We ran MACE-MPA-0 (machine-learned potential) on In6Te7 (P21/m) and found that its volume is 32.6 Å³/atom. When cuprite (cuprous oxide) (under uniaxial strain of +2% in the [110] direction) is calculated with PBE, the volume is 13.3 Å³/atom. In experiments on unstrained Cu2O (Pn-3m), the volume is 12.97 Å³/atom (diffraction). When Hf2GeSiTe2 (P-4m2) is calculated with optB88-vdW (remark: doubtful), the density of states within about 0.2 eV of the Fermi energy is 0.093 states/eV per atom. When ordered GaP0.5Sb0.5 (P-4m2) (in the In2PSb lattice) is calculated with PBE0 (remark: doubtful: the run may have ended in a false, metastable or unconverged electronic or spin state), the theoretical band gap is 0.00 eV.